Computed values

## KInS (P21/m, no. 11), (001)-plane biaxial strain: +3%
DFT (PBEsol) results
εs: 15

## Ni2As2O7 (C2/m, no. 12), at 15 GPa
DFT (r2SCAN) results
magnetic moment per atom: 0.4 μB per atom

## ScGe2SbTe5 (Cm, no. 8)
hybrid DFT (HSE06) results
lowest q = 0 optical phonon frequency ν_opt (minus sign if imaginary): -38.55 cm⁻¹

## Cu5Sn (R32, no. 155)
HSEsol results
mean atomic volume: 13 A^3/atom

## Ca2Fe3CoSi2P2 (C2)
DFT (PBEsol) results
mean atomic volume: 14 A^3/atom

## Y3CuSi2Al3 (P-62m, no. 189), at the lattice parameters of Y3CuGa2Al3
DFT (r2SCAN) results
e-ph resistivity at room temperature (I ∥ ab): 34.76 uOhm cm
c-axis resistivity due to electron-phonon scattering at room temperature: 56.46 uOhm cm
λep: 0.417
mean free path of electrons at room temperature: 5.893 nm

## Cs2K2BeBi2 (R3m, no. 160)
r²SCAN+SOC results
conduction-band effective mass: 0.25 m_0

## ScCu2Al3 (P6/mmm)
DFT (PBEsol) results
elastic stiffness constant C33: 237.4 GPa
elastic stiffness constant C44: 82.74 GPa
polycrystalline Poisson's ratio ν (Hill average): 0.213
longitudinal acoustic velocity (polycrystalline average): 6.869 km/s
vt (polycrystal): 4.149 km/s
θD^el: 548.4 K

## CuRh2Pt (I4/mmm, no. 139)
MACE-MPA-0 (machine-learned potential) results
bulk elastic modulus: 216 GPa

## Rh10NiPt (I4/mmm)
DFT (PBEsol) results
electronic density of states near the Fermi level (within about 0.4 eV): 1.443 states/eV per atom
spin polarization near the Fermi level: -1.31 %
shear modulus (VRH average): 155.6 GPa
Hill Young's modulus EH: 395.5 GPa
highest zone-center phonon frequency of the computed cell: 237.6 cm⁻¹
largest local magnetic moment (spin contribution): 0.401 μ_B

## V5Ru (Cmmm, no. 65)
HISS+SOC results
mean atomic volume: 13 A^3/atom

## Sn3TaSe6Te2 (P2/m, no. 10)
r²SCAN+rVV10 results
density: 6.414 g cm⁻³
mean nearest-neighbour (NN) spacing: 2.692 Å
length of lattice vector a: 6.814 Å
unit cell dimension b: 3.784 Å
cell length c: 12.71 Å
cell angle beta (conventional cell): 90.21 °

## Hg2ZnSe2Te (I-4m2)
DFT (r2SCAN) results
mean atomic volume: 29 A^3/atom

## NaH2N (Cm)
hybrid DFT (HSE06) results
density: 1.641 g cm⁻³
mean nearest-neighbour (NN) spacing: 1.361 Å
length of lattice vector a: 6.132 Å
unit cell dimension b: 4.058 Å
cell length c: 3.340 Å
cell angle beta (conventional cell): 108.2 °
expt.: NaH2N (orthorhombic, Fddd): density 1.39 g/cm³

## Sr6S5Te (C2/m, no. 12)
PET-OMAD-S (machine-learned potential) results
mean atomic volume: 28 A^3/atom

## La2PdSi3 (C2)
hybrid DFT (HSE06) results
theoretical energy gap: 0.0 eV

## ZnSe (Cmc21, no. 36)
DFT-LDA results
mean atomic volume: 22 A^3/atom
expt.: ZnSe (F-43m): volume 22.76 Å³/atom (diffraction)

## Ba2TaO4 (I4/mmm, no. 139)
DFT (PBEsol) results
mean atomic volume: 16 A^3/atom

## InLuZn (P-62m, no. 189)
SevenNet-l3i5 (machine-learned potential) results
remark: without LO-TO splitting
highest optical phonon frequency at Γ: 160 cm⁻¹

## Zr2MoPt (Fm-3m, no. 225)
hybrid DFT (HSE06) results
heat of formation: -0.6 eV atom⁻¹

## Cu2CdSiSe4 (I-42m, no. 121)
HLE17 results
harmonic mean of the directional hole effective masses: 0.443 m_0

## HfVAl6 (P4/mmm, no. 123)
DFT (r2SCAN) results
density: 5.162 g cm⁻³
mean nearest-neighbour (NN) spacing: 2.712 Å
length of lattice vector a: 3.835 Å
cell length c: 8.557 Å
average Hf-site bond length (12 nearest neighbors): 2.866 Å

## PdPbF6 (R-3, no. 148), +2% biaxial strain parallel to (0001), zero out-of-plane strain
PET-MAD-S 1.6+D3(BJ) (machine-learned potential) results
lowest q = 0 optical phonon frequency ν_opt (minus sign if imaginary): 84.62 cm⁻¹

## CsKNaSb (P-3m1, no. 164)
hybrid DFT (HSE06) results
heat of formation: -0.5 eV atom⁻¹